DFT results

At the r2SCAN+rVV10 level, orthorhombic CdZr2N in Cmcm shows a DOS within ~0.2 eV of EF of 0.464 states/eV per atom.

According to SevenNet-0 (machine-learned potential), 2H-CuScO2 (-3% strain along [1-100], no Poisson relaxation) has an E_strained − E_unstrained of 6.882 meV/atom and a longitudinal stress in uniaxial tension (+) or compression (−) of -5.802 GPa.

According to DFT-r2SCAN, Au2ZnSnS3Te in Cm has a ⟨d⟩ from the Zn site to its 4 NNs of 2.445 Å.

At the AM05 level, BaSr5SSe3Te2 in Cm (remark: doubtful: it includes the strain energy of another functional's geometry) shows a mixing energy relative to Ba6SSe3Te2 and Sr6SSe3Te2 in the C2/m structure of 0.800 meV/atom.

At the DFT-HSE06 level, karelianite (V2O3) (-2.4% isotropic strain within the (10-10) plane) (remark: doubtful) shows a calculated bandgap of 1.16 eV. In the lab, unstrained V2O3 (monoclinic, antiferromagnetic insulator, C2/c) shows a band gap of 0.75 eV (single crystal, optical conductivity).

At the DFT-PBEsol level, rhombohedral Sc2GeTe in R3m shows a bulk modulus K of 73 GPa.

According to DFT-HSE06, tetragonal ZnPt3V2 in P4/mmm (remark: doubtful: it includes the strain energy of another functional's geometry) has a formation energy from the elements of -0.68 eV per atom.

At the DFT-HSE06 level, Nb2AlC MAX phase in P63/mmc shows a calculated bandgap of 0.00 eV. In experiments on it, the band gap is 0 eV (a metal, no gap).

At the DD-r2SCANH level, orthorhombic PtZn2O4 in Cmmm shows a calculated bandgap of 3.82 eV.

At the TM level, monoclinic Y4Te3SeS3 in C2 (remark: doubtful: the cell and its end members may not have kept one structure) shows a mixing energy relative to Y4Te3S4 and Y4Te3Se4 in the C2/m structure of 3.391 meV/atom.

At the DFT-r2SCAN level, Mg4ZnCdSe6 in C2/m shows a bulk modulus K of 69 GPa.

According to DFT-PBEsol, tetragonal GaFe2 in I4/mcm has a formation energy from the elements of 0.10 eV per atom.